[GGA-PBE] tantalum diselenide (TaSe2), nanosheet, +1.5% uniaxial strain along a shortest lattice vector, other dimensions held (remark: without LO-TO splitting): highest optical phonon frequency at Γ = 248 cm-1
[TPSS] tungsten triselenide (WSe3) (Pm-3m): D(E) averaged from about 0.2 eV below to about 0.2 eV above EF = 0.720 states/eV per atom, average band velocity magnitude at EF = 5.737 10⁵ m/s
[GGA-PBEsol] LuYNi2In (Amm2): longest Lu–neighbour distance in the first coordination sphere = 2.854 angstrom
[GW (G₀W₀@PBE)] ScBN2 (R3m): calculated energy band gap = 3.55 eV
[GGA-PBEsol] InGaAs2 (Cm), -0.8% uniaxial strain along [010]: calculated energy band gap = 0.00 eV; vs experimental value: Ga0.5In0.5As (alloy): band gap 0.8 eV (polycrystal, 100 K, direct, n = 5e16 to 2.5e18 cm-3, photoconductivity)
[DFT-LDA] TiSeTe, nanosheet, on the lattice of HfSeTe: D(E) averaged from about 0.2 eV below to about 0.2 eV above EF = 0.252 states/eV per atom
[PBE0] Sn2Ge2SSe3 (Pm), +0.8% biaxial strain in the (001) plane (remark: doubtful: the k-points may have missed a band edge, or a crossing of bands): calculated energy band gap = 1.67 eV
[SevenNet-0 (machine-learned potential)] MgCd4Zn3O8 (Pm), +2.4% uniaxial strain along [001], other dimensions held: E_strain = 3.828 meV/atom, longitudinal stress in uniaxial tension (+) or compression (−) = 3.488 GPa
[GGA-PBE] Pb4SnSe5 (I4/mmm), +0.8% uniaxial strain along [001]: E_strain = 0.634 meV/atom, longitudinal stress in uniaxial tension (+) or compression (−) = 0.867 GPa
[SevenNet-l3i5 (machine-learned potential)] hexagonal close-packed metallic lithium, +1.2% biaxial strain in the (11-20) plane: volume = 20.2 A^3/atom; vs experimental value: unstrained Li (P63/mmc): volume 21.34 Å³/atom (78 K, diffraction)
[r²SCAN] HfWO5 (Pmn21): longest W–neighbour distance in the first coordination sphere = 2.161 angstrom
[GGA-PBE] CoCuAl (I4mm): average band velocity magnitude at EF = 4.039 10⁵ m/s
[optB88-vdW] boron nitride (BN) (P63/mmc), +3.6% biaxial strain in the (0001) plane, other dimensions held (remark: doubtful): hole effective mass mh* harmonically averaged over directions = 1.230 mₑ
[HSE] InAl3B2N6 (P3m1): calculated energy band gap = 2.15 eV
[PET-OMAD-S (machine-learned potential)] Ru4GeSi3 (R3), +2% biaxial strain in the (0001) plane: frequency of the lowest Γ-point optical mode (negative values denote imaginary frequencies) = 128.1 cm-1
[GGA-PBE] ZrNb2 (I4/mmm): D(E) averaged from about 0.2 eV below to about 0.2 eV above EF = 1.522 states/eV per atom